Calculations on triclinic K2MgMo2O8·2H2O (No. 2) with r²SCAN yield a volume of 13 Å³/atom.
With r²SCAN, we obtain for rhombohedral O3PdZn (No. 148) a volume of 11 Å³/atom.
With r²SCAN, we obtain for Li3PO4 (I-42m) a volume of 10 Å³/atom. When Li3PO4 (Pnma) is measured, the volume is 9.85 Å³/atom (diffraction).
Calculations on monoclinic Cl4MnNa (No. 14) with r²SCAN+U+rVV10 yield a volume of 23 Å³/atom.
Calculations on hexagonal CuLi2N (No. 194) with r²SCAN+rVV10 yield a volume of 11 Å³/atom.
With r²SCAN+rVV10, we obtain for 2H-CdI2 a volume of 36 Å³/atom. Measurements on CdI2 (P3m1) find a volume of 35.47 Å³/atom (diffraction).
Calculations on YFe4Ni8 (I4/mmm) with r²SCAN yield a volume of 12 Å³/atom.
Calculations on LiNbN2 (R-3m) with r²SCAN yield a volume of 10 Å³/atom.
With r²SCAN+D4, we obtain for triclinic F7OSbSe (No. 1) a volume of 15 Å³/atom.
Calculations on orthorhombic RuY3 (No. 62) with r²SCAN yield a volume of 27 Å³/atom.
Calculations on triclinic C3H7O3Br (No. 1) with r²SCAN+D4 yield a volume of 11 Å³/atom.
Calculations on tetragonal CdZr (No. 123) with r²SCAN yield a volume of 22 Å³/atom.
With HSE, we obtain for UO2 (Cmce) a volume of 14 Å³/atom. When UO2 (Fm-3m) is measured, the volume is 13.63 Å³/atom (diffraction).
Calculations on rhombohedral O6ScV3 (No. 146) with r²SCAN+rVV10 yield a volume of 10 Å³/atom.
With r²SCAN, we obtain for Ho3Os (Pnma) a volume of 26 Å³/atom.
With r²SCAN, we obtain for Mn3Fe2Se6 (C222) a volume of 25 Å³/atom.